First-principles data

1. ordered Mg0.25Zn0.75O (space group P-4m2, no. 115): r²SCAN lattice constant a 3.232 Å, lattice constant c 9.066 Å, density 4.988 g/cm³, mean distance to the nearest neighbour 1.971 Å
2. MgBi2HfO6 (space group R3, no. 146): r²SCAN lattice constant a 5.723 Å, lattice constant c 14.33 Å, density 8.783 g/cm³, mean distance to the nearest neighbour 2.089 Å
3. TbAgTe2 (space group P-421m, no. 113), under an applied pressure of 1.5 GPa: PBEsol lattice constant a 6.889 Å, lattice constant c 9.270 Å, density 7.880 g/cm³, mean distance to the nearest neighbour 2.874 Å, shortest distance from Ag to its first shell of neighbours 2.849 Å, longest distance from Ag to its first shell of neighbours 2.852 Å
4. BaSbBi (space group Cmmm), at 4.5 GPa: r²SCAN lattice constant a 4.491 Å, lattice constant b 18.16 Å, lattice constant c 4.820 Å, density 7.908 g/cm³, mean distance to the nearest neighbour 3.243 Å, mean distance from the Bi site to its 2 nearest neighbours 3.027 Å
5. AgAlGeS4 (space group I-4, no. 82): HSE06 lattice constant a 5.772 Å, lattice constant c 9.669 Å, density 3.461 g/cm³, mean distance to the nearest neighbour 2.279 Å
6. La3FeO (space group Pm-3m, no. 221): PBEsol lattice constant a 4.917 Å, density 6.823 g/cm³, mean distance to the nearest neighbour 2.662 Å, mean distance from Fe to its 12 nearest neighbours 3.477 Å
7. InCl (space group Cmcm): r2SCAN+rVV10 lattice constant a 4.186 Å, lattice constant b 12.12 Å, lattice constant c 4.440 Å, density 4.432 g/cm³, mean distance to the nearest neighbour 2.817 Å; vs experiment: density 4.18 g/cm³ (red form)
8. MgInAlO4 (space group R3m, no. 160), +1% strain applied along the [0001] axis: r²SCAN lattice constant a 3.271 Å, lattice constant c 25.36 Å, density 4.879 g/cm³, mean distance to the nearest neighbour 1.945 Å, shortest distance from O to its first shell of neighbours 1.864 Å, longest distance from O to its first shell of neighbours 2.181 Å
9. TaNbCuAl3 (space group R3m, no. 160), +2% strain applied along the [1-100] axis: r²SCAN lattice constant a 5.188 Å, lattice constant c 11.85 Å, density 7.637 g/cm³, mean distance to the nearest neighbour 2.605 Å, shortest distance from Ta to its first shell of neighbours 2.874 Å, longest distance from Ta to its first shell of neighbours 3.204 Å
10. Co2Pt2NiAl (space group P4mm, no. 99): r²SCAN lattice constant a 2.708 Å, lattice constant c 10.41 Å, density 12.91 g/cm³, mean distance to the nearest neighbour 2.541 Å
11. Sn3TeSe5 (space group R3): r2SCAN+rVV10 lattice constant a 6.712 Å, lattice constant c 19.00 Å, density 5.902 g/cm³, mean distance to the nearest neighbour 2.733 Å, shortest distance from Sn to its first shell of neighbours 2.711 Å, longest distance from Sn to its first shell of neighbours 2.901 Å
12. HfPt2Au (space group I4/mmm, no. 139), +1% (001) biaxial strain: r²SCAN lattice constant a 4.107 Å, lattice constant c 7.972 Å, density 18.91 g/cm³, mean distance to the nearest neighbour 2.862 Å, shortest distance from Au to its first shell of neighbours 2.862 Å, longest distance from Au to its first shell of neighbours 2.904 Å
13. NiAu2CuSn2 (space group Immm, no. 71), under an applied pressure of 16 GPa: r²SCAN lattice constant a 3.798 Å, lattice constant b 4.026 Å, lattice constant c 12.45 Å, density 13.14 g/cm³, mean distance to the nearest neighbour 2.605 Å, shortest distance from Au to its first shell of neighbours 2.558 Å
14. K4H3F (space group I4/mmm, no. 139), under an applied pressure of 1.5 GPa: r²SCAN lattice constant a 5.410 Å, lattice constant c 10.86 Å, density 1.863 g/cm³, mean distance to the nearest neighbour 2.674 Å, shortest distance from H to its first shell of neighbours 2.705 Å, longest distance from H to its first shell of neighbours 2.811 Å
15. Sr3Ti2ZrO9 (space group P-3m1, no. 164), -1.2% (0001) biaxial strain: r²SCAN lattice constant a 5.563 Å, lattice constant c 6.982 Å, density 5.269 g/cm³, mean distance to the nearest neighbour 2.112 Å, shortest distance from Ti to its first shell of neighbours 1.930 Å, longest distance from Ti to its first shell of neighbours 1.963 Å
16. Zn2SnSe4 (space group I-4, no. 82), under an applied pressure of 1.5 GPa: r²SCAN lattice constant a 5.564 Å, lattice constant c 11.20 Å, density 5.416 g/cm³, mean distance to the nearest neighbour 2.462 Å, shortest distance from Sn to its first shell of neighbours 2.541 Å, longest distance from Sn to its first shell of neighbours 2.541 Å
17. HfTi4NbN6 (space group P4/mmm, no. 123): r²SCAN lattice constant a 3.062 Å, lattice constant c 12.97 Å, density 7.466 g/cm³, mean distance to the nearest neighbour 2.100 Å
18. 2H-niobium disulfide (space group P63/mmc, no. 194), +2% strain applied along the [11-20] axis: r2SCAN+D3(BJ) lattice constant a 3.332 Å, lattice constant c 11.92 Å, density 4.491 g/cm³, mean distance to the nearest neighbour 2.467 Å, shortest distance from Nb to its first shell of neighbours 2.467 Å, longest distance from Nb to its first shell of neighbours 2.483 Å; vs experiment: unstrained NbS2 (2H, P63/mmc): a = 3.32, c = 11.97 Å; unstrained NbS2 (hexagonal, P63/mmc): density 4.41 g/cm³
19. Ag2In2SeS3 (space group C2, no. 5): HSE06 lattice constant a 12.92 Å, lattice constant b 5.944 Å, lattice constant c 6.008 Å, density 5.027 g/cm³, mean distance to the nearest neighbour 2.516 Å, β of the conventional cell 117.3 °
20. MnCo4Ga3 (space group R-3m), -2.4% biaxial strain in the (0001) plane: r²SCAN lattice constant a 3.938 Å, lattice constant c 20.12 Å, density 9.215 g/cm³, mean distance to the nearest neighbour 2.407 Å, shortest distance from Mn to its first shell of neighbours 2.432 Å, longest distance from Mn to its first shell of neighbours 2.533 Å
21. zircon-type lanthanum vanadate, under an applied pressure of 4.5 GPa: r²SCAN lattice constant a 7.356 Å, lattice constant c 6.502 Å, density 4.792 g/cm³, mean distance to the nearest neighbour 1.823 Å, shortest distance from La to its first shell of neighbours 2.424 Å, longest distance from La to its first shell of neighbours 2.537 Å; vs experiment: LaVO4 (I41/amd) at ambient pressure: a = 7.457, c = 6.548 Å (powder)
22. rhombohedral S (space group R-3), at 2 GPa: HSE06+D3 lattice constant a 10.50 Å, lattice constant c 4.087 Å, density 2.456 g/cm³, mean distance to the nearest neighbour 2.040 Å, shortest distance from S to its first shell of neighbours 2.040 Å, longest distance from S to its first shell of neighbours 2.040 Å; vs experiment: S (epsilon rhombohedral (S6 rings), R-3) at ambient pressure: density 2.14 g/cm³; S (rhombohedral S6, R-3) at ambient pressure: a = 10.818, c = 4.28 Å (hexagonal axes)
23. NbPt (space group Pmma), +0.8% uniaxial strain along [001]: r²SCAN lattice constant a 4.612 Å, lattice constant b 2.784 Å, lattice constant c 5.072 Å, density 14.68 g/cm³, mean distance to the nearest neighbour 2.784 Å, shortest distance from Pt to its first shell of neighbours 2.784 Å
24. TaNbCN (space group P63mc): r²SCAN lattice constant a 3.124 Å, lattice constant c 10.56 Å, density 11.15 g/cm³, mean distance to the nearest neighbour 2.189 Å
25. KNaSe6At2 (space group R3, no. 146): r²SCAN lattice constant a 7.069 Å, lattice constant c 27.61 Å, density 3.986 g/cm³, mean distance to the nearest neighbour 2.729 Å
26. silica (space group R32, no. 155), under an applied pressure of 20 GPa: HSE06 lattice constant a 6.834 Å, lattice constant c 8.007 Å, density 2.773 g/cm³, mean distance to the nearest neighbour 1.581 Å, shortest distance from O to its first shell of neighbours 1.576 Å, longest distance from O to its first shell of neighbours 1.589 Å; vs experiment: SiO2 (hexagonal) at ambient pressure: density 2650 kg/m³ (298 K)
27. chalcopyrite copper gallium diselenide (space group I-42d, no. 122), under an applied pressure of 2 GPa: r²SCAN lattice constant a 5.560 Å, lattice constant c 11.01 Å, density 5.686 g/cm³, mean distance to the nearest neighbour 2.392 Å, shortest distance from Cu to its first shell of neighbours 2.385 Å, longest distance from Cu to its first shell of neighbours 2.385 Å; vs experiment: CuGaSe2 (I-42d) at ambient pressure: a = 5.618 Å; CuGaSe2 (chalcopyrite, I-42d) at ambient pressure: density 5.56 g/cm³
28. Fe2Co3 (space group I4/mmm, no. 139): PBEsol lattice constant a 2.787 Å, lattice constant c 13.96 Å, density 8.835 g/cm³, mean distance to the nearest neighbour 2.394 Å
29. SrMgC2O6 (space group R-3, no. 148): r²SCAN lattice constant a 4.912 Å, lattice constant c 16.45 Å, density 3.361 g/cm³, mean distance to the nearest neighbour 1.491 Å
30. Hf4TiS6Se4 (space group P3m1, no. 156), +0.5% strain applied along the [1-100] axis: r2SCAN+D3(BJ) lattice constant a 3.654 Å, lattice constant c 29.84 Å, density 6.130 g/cm³, mean distance to the nearest neighbour 2.549 Å, shortest distance from Se to its first shell of neighbours 2.589 Å, longest distance from Se to its first shell of neighbours 2.661 Å
31. zirconium disulfide (space group C2/m, no. 12): r²SCAN lattice constant a 18.90 Å, lattice constant b 3.714 Å, lattice constant c 5.951 Å, density 3.705 g/cm³, mean distance to the nearest neighbour 2.541 Å, β of the conventional cell 90.73 °; vs experiment: ZrS2 (P-3m1): density 3.82 g/cm³ (pycnometry)
32. CuGa3As2Te2 (space group P-4m2, no. 115): r²SCAN lattice constant a 4.119 Å, lattice constant c 11.77 Å, density 5.636 g/cm³, mean distance to the nearest neighbour 2.501 Å